{"compound": "FeK3S3", "space_group": "#14", "method": "r²SCAN+rVV10", "volume per atom [A^3/atom]": 26.7}
{"compound": "Al3InPd4", "space_group": "#146", "method": "r2SCAN", "volume per atom [A^3/atom]": 15.3}
{"compound": "NiTiY", "space_group": "#129", "method": "r2SCAN", "volume per atom [A^3/atom]": 19.4}
{"compound": "Sb2TeS2", "space_group": "C2/m", "method": "r²SCAN+rVV10", "volume per atom [A^3/atom]": 30.2}
{"compound": "Sn2Pd2Eu3", "space_group": "#57", "method": "r2SCAN", "volume per atom [A^3/atom]": 26.2}
{"compound": "PtCo4", "space_group": "#74", "method": "r2SCAN", "volume per atom [A^3/atom]": 11.9}
{"compound": "LaNi6In6", "space_group": "Immm", "method": "r2SCAN", "volume per atom [A^3/atom]": 16.9}
{"compound": "CrCa5N5", "space_group": "#12", "method": "r2SCAN", "volume per atom [A^3/atom]": 18.0}
{"compound": "ZrBa3S5", "space_group": "#140", "method": "r²SCAN+rVV10", "volume per atom [A^3/atom]": 28.5}
{"compound": "VSr2S4", "space_group": "#62", "method": "r2SCAN", "volume per atom [A^3/atom]": 24.7}
{"compound": "Na3U2VS6", "space_group": "C2/m", "method": "r2SCAN", "volume per atom [A^3/atom]": 22.1}
{"compound": "La4InGa", "space_group": "C2/m", "method": "r2SCAN", "volume per atom [A^3/atom]": 30.9}
{"compound": "Li2NaAsI6", "space_group": "#146", "method": "r²SCAN+rVV10", "volume per atom [A^3/atom]": 32.5}
{"compound": "Ba3MnTi2O9", "space_group": "P63mc", "method": "r²SCAN+U", "volume per atom [A^3/atom]": 13.1}
{"compound": "C15H13BrO3S", "space_group": "#4", "method": "r²SCAN+rVV10", "volume per atom [A^3/atom]": 10.2}
{"compound": "KCuHfF7", "space_group": "Cmcm", "method": "r²SCAN+U", "volume per atom [A^3/atom]": 13.2, "experiment": "volume = 13.37 Å³/atom (diffraction)"}
{"compound": "HfPd4Zn2Sn", "space_group": "P4/mmm", "method": "r2SCAN", "volume per atom [A^3/atom]": 16.0}
{"compound": "2H-LiTaS2", "space_group": "P63/mmc", "method": "r2SCAN", "volume per atom [A^3/atom]": 15.7}
{"compound": "Pd6YLa", "space_group": "#123", "method": "r2SCAN", "volume per atom [A^3/atom]": 17.8}
{"compound": "Ir6Hf2B", "space_group": "#225", "method": "r2SCAN", "volume per atom [A^3/atom]": 14.5}
{"compound": "AuCu3-type Bi3La", "method": "r²SCAN+rVV10", "volume per atom [A^3/atom]": 30.8}
{"compound": "VTi2O5", "space_group": "#63", "method": "r²SCAN+U", "volume per atom [A^3/atom]": 11.6}
{"compound": "VNbMnO6", "space_group": "#8", "method": "r²SCAN+U", "volume per atom [A^3/atom]": 12.0}
{"compound": "tunisite (NaCa2Al4(CO3)4(OH)8Cl)", "method": "r²SCAN+rVV10", "volume per atom [A^3/atom]": 10.1, "experiment": "volume = 10.29 Å³/atom (diffraction)"}